Simulation summary

[GGA-PBEsol] Ba2CaTa2O8 [R-3m]: highest zone-center phonon frequency of the computed cell = 904.2 cm^-1
[WC] beta-mercury(II) sulfide, (001) biaxial strain, ε = +1% (remark: doubtful: the pseudopotential, basis or grid may have caused an error): softest optical mode frequency at q = 0 (negative if unstable) = 202.3 cm^-1
[PBEsol+DMFT] IrRhZnGa [F-43m], -3% biaxial strain in the (110) plane: largest paramagnetic-state d-shell local moment at long times = 0.025 μB, largest unscreened (instantaneous) d-shell local moment = 1.116 μB, quasiparticle mass renormalization = 1.047
[r²SCAN] trigonal MoNb2TaP4 [P3m1]: e-ph resistivity at 300 K (I ∥ ab) = 29.64 μΩ·cm, c-axis electron-phonon resistivity at 300 K = 27.35 μΩ·cm, electron-phonon mass enhancement parameter λ = 0.210, electron mean free path (EMFP) at 300 K = 10.20 nm
[MS1] tetragonal magnesium wolframate [I41/a]: average volume per atom = 11.1 Å³/atom [experiment: MgWO4 (P2/c): volume 11.00 Å³/atom (diffraction)]
[GGA-PBEsol] orthorhombic TlZr4Sc [Cmmm]: computed Eg = 0.00 eV
[HSE] NiAs-type SnIr, (11-20) biaxial strain, ε = +1%: density of electronic states g(E) within roughly 0.2 eV on either side of the Fermi level = 0.287 states/eV per atom, mean Fermi speed = 10.49 10⁵ m/s, elastic strain energy = 2.589 meV per atom, average of the two in-plane principal stresses (tension taken as positive) = 2.074 GPa
[SevenNet-0 (machine-learned potential)] tetragonal Ru4VSc3 [P4/mmm]: bulk elastic modulus = 185 GPa
[HSE] rhombohedral SnGe4SiN8 [R3m]: computed Eg = 2.83 eV
[GGA-PBEsol] tetragonal LuGe2TaO8 [I-4]: softest optical mode frequency at q = 0 (negative if unstable) = 132.7 cm^-1, average high-frequency dielectric constant = 5.013, average lattice thermal conductivity at 300 K = 6.976 W/m·K, lattice thermal conductivity perpendicular to the c axis at 300 K = 7.762 W/m·K, average lattice thermal conductivity of the isotopically pure crystal at 300 K = 7.007 W/m·K, direction-averaged n(0) = 2.239
[r²SCAN] InGa2Al2As5 [Imm2]: hole effective mass (harmonic mean over directions) = 0.192 m0
[vdW-DF3-opt1] monoclinic AuK5I4 [C2/m] (remark: doubtful: it includes the strain energy of another functional's geometry): enthalpy of formation = -1.45 eV/atom
[GGA-PBEsol] orthorhombic AlIn4P4As [Imm2], (010) biaxial strain, ε = +3%: softest optical mode frequency at q = 0 (negative if unstable) = 50.05 cm^-1
[r2SCAN+D3(BJ)] orthorhombic YLaO2BrI [Imm2]: average bond length from La to its 4 closest atoms = 2.390 Å
[r²SCAN] orthorhombic NiHf2Si2 [Immm]: enthalpy of formation = -0.87 eV/atom
[GGA-PBEsol] monoclinic MoYO4 [C2/c]: density of electronic states g(E) within roughly 0.4 eV on either side of the Fermi level = 0.328 states/eV per atom, DOS spin polarization near EF = 67.47 %, isotropic shear modulus μ (Hill approximation) = 72.43 GPa, Young's modulus (Voigt–Reuss–Hill average) = 189.5 GPa, highest zone-center phonon frequency of the computed cell = 790.2 cm^-1, Poisson's ratio (Voigt–Reuss–Hill average) = 0.308